Simulation summary

Task: estimate the DFT (PBEsol) result for Na₂MoOCl₅ [I4mm, tetragonal].
Answer: enthalpy of formation -1.43 eV per atom

Task: estimate the DFT (r2SCAN) result for Sr2Mg2SiGe [P21/m].
Answer: enthalpy of formation -0.56 eV per atom

Q: What does AM05 give for B2 iron monoaluminide (remark: doubtful: it includes the strain energy of another functional's geometry)?
A: The enthalpy of formation is -0.37 eV per atom.
In the lab, it shows a formation enthalpy of -50 kJ/mol (thermochemical measurement).

Q: What does DFT (r2SCAN) give for LaCaPO [R3̄m, rhombohedral]?
A: The enthalpy of formation is -2.32 eV per atom.

Task: estimate the SevenNet-l3i5 (machine-learned potential) result for Ba4Hf3Se10 [I4/mmm].
Answer: enthalpy of formation -1.67 eV per atom

Q: What does DFT (PBEsol) give for BaBi₂S₆ [P3̄1m, trigonal]?
A: The enthalpy of formation is -0.33 eV per atom.

Task: estimate the PET-MAD-S 1.6 (machine-learned potential) result for Ge₄SnS₃Te₂ [R3m, rhombohedral] (remark: doubtful: it includes the strain energy of another functional's geometry).
Answer: enthalpy of formation -0.14 eV per atom

Task: estimate the vdW-DF-cx result for RbSrCl3 [P4/mbm] (remark: doubtful: it includes the strain energy of another functional's geometry).
Answer: enthalpy of formation -2.70 eV per atom

Q: What does OFR2 give for AgPd₃Au₂Sn₈ [Pm, monoclinic] (remark: doubtful: it includes the strain energy of another functional's geometry)?
A: The enthalpy of formation is -0.27 eV per atom.

Q: What does hybrid DFT (HSE06) give for Rb2SiAsP [Ima2]?
A: The enthalpy of formation is -0.52 eV per atom.

Task: estimate the DFT (PBEsol) result for TiCo₄Al₃ [I4/mmm, tetragonal].
Answer: enthalpy of formation -0.63 eV per atom

Task: estimate the TM result for PtAgCu2Al6 [P3m1].
Answer: enthalpy of formation -0.26 eV per atom

Q: What does BEEF-vdW give for IrPtCuAl₃ [Pmm2, orthorhombic]?
A: The enthalpy of formation is -0.17 eV per atom.

Task: estimate the HSE06+D3(BJ) result for C₁₀H₈N₂O₂Te [P1̄, triclinic].
Answer: enthalpy of formation -0.02 eV per atom

Task: estimate the DFT (r2SCAN) result for LaLi₂Au₃ [P4/mmm, tetragonal] (remark: doubtful: the cell isn't fully relaxed).
Answer: enthalpy of formation -0.63 eV per atom

Q: What does SCAN+rVV10 give for Mn2IrCo2PdAl2 [Imma] (remark: doubtful: it includes the strain energy of another functional's geometry)?
A: The enthalpy of formation is -0.63 eV per atom.

Q: What does DFT (PBEsol) give for Nb₄CrCuB₄ [P4/m, tetragonal]?
A: The enthalpy of formation is -0.64 eV per atom.

Task: estimate the DFT (r2SCAN) result for MgZnLa₂In₂ [Cmcm, orthorhombic].
Answer: enthalpy of formation -0.42 eV per atom

Task: estimate the SevenNet-l3i5 (machine-learned potential) result for Co₅PdNi₂ [R3m, rhombohedral].
Answer: enthalpy of formation 0.04 eV per atom

Task: estimate the DFT (PBEsol) result for AuMg₅Ga₄ [R3̄m, rhombohedral].
Answer: enthalpy of formation -0.16 eV per atom

Task: estimate the DFT (PBEsol) result for Ti₄Co [Ibam, orthorhombic].
Answer: enthalpy of formation -0.11 eV per atom

Task: estimate the DFT (LDA) result for Pt₁₂AlSi₃ [P4/mmm, tetragonal].
Answer: enthalpy of formation -0.47 eV per atom

Q: What does hybrid DFT (HSE06) give for Ca₂MgAg₄Zn₃ [P4̄m2, tetragonal]?
A: The enthalpy of formation is -0.19 eV per atom.

Task: estimate the DFT (LDA) result for SrNb₂O₅ [Cmmm, orthorhombic] (remark: doubtful: it includes the strain energy of another functional's geometry).
Answer: enthalpy of formation -3.26 eV per atom